First-principles data

tetragonal Mn₂Pt (space group I4₁/amd, no. 141); r²SCAN; volume: 14.6 Å³ per atom
orthorhombic MoFeGe (space group Pnma, no. 62); r²SCAN; volume: 14.0 Å³ per atom
monoclinic LiMoO₃ (space group Cc, no. 9); r2SCAN+U; volume: 10.2 Å³ per atom
monoclinic MnScTiO₅ (space group Cc, no. 9); r2SCAN+U; volume: 11.1 Å³ per atom
monoclinic Ge₂TaO₆ (space group C2, no. 5); r²SCAN; volume: 13.2 Å³ per atom
orthorhombic Mn₃Co₃Ga₂ (space group Pmmm, no. 47); r²SCAN; volume: 12.8 Å³ per atom
rhombohedral molybdenum(IV) fluoride (space group R3̄, no. 148); r2SCAN+U+rVV10; volume: 15.9 Å³ per atom
orthorhombic Zn₃Fe₂GeS₈ (space group Aem2, no. 39); r²SCAN; volume: 21.0 Å³ per atom
monoclinic W₃S₇ (space group C2, no. 5); r2SCAN+rVV10; volume: 19.9 Å³ per atom
monoclinic ZrAsF (space group P2, no. 3); r2SCAN+rVV10; volume: 17.0 Å³ per atom
rhombohedral Ta₄MnC₅ (space group R3̄m, no. 166); r²SCAN; volume: 10.7 Å³ per atom
monoclinic BaCrHfO₆ (space group P2₁/m, no. 11); r²SCAN; volume: 17.2 Å³ per atom
tetragonal PtSnO₄(CO₂) (space group I4/m, no. 87); r2SCAN+rVV10; volume: 14.4 Å³ per atom
monoclinic Ag₂ScCl₇ (space group C2/m, no. 12); r2SCAN+rVV10; volume: 24.7 Å³ per atom
Cs2Ag2HgAs2 (space group C2/m), no spin; r2SCAN+rVV10; volume: 38.6 Å³ per atom
orthorhombic IrO(O₂)F (space group Immm, no. 71); r2SCAN+rVV10; volume: 12.3 Å³ per atom
orthorhombic SrFeSiO₄ (space group Pnma, no. 62); r2SCAN+U; volume: 13.6 Å³ per atom
monoclinic Mg₃Sb₂As₄ (space group Cm, no. 8); r2SCAN+rVV10; volume: 23.2 Å³ per atom
triclinic GaCrMoTe₄ (space group P1̄, no. 2); r2SCAN+rVV10; volume: 26.1 Å³ per atom
tetragonal AlV₂O₄ (space group I4₁md, no. 109); r2SCAN+U; volume: 10.1 Å³ per atom; vs experiment: AlV2O4 (Fd-3m): volume = 9.82 Å³/atom (diffraction)
MnS2 (space group P21/m); vdW-DF3-opt2; volume: 16.5 Å³ per atom; vs experiment: MnS2 (Pa-3): volume = 18.76 Å³/atom (diffraction)
tetragonal MnFe₄N₅ (space group I4̄m2, no. 119); r²SCAN; volume: 10.9 Å³ per atom
triclinic LaSc₃InN₅ (space group P1, no. 1); r²SCAN; volume: 13.7 Å³ per atom
orthorhombic Cd₃Ni₂Mn₃O₈ (space group C222, no. 21); r2SCAN+U; volume: 11.4 Å³ per atom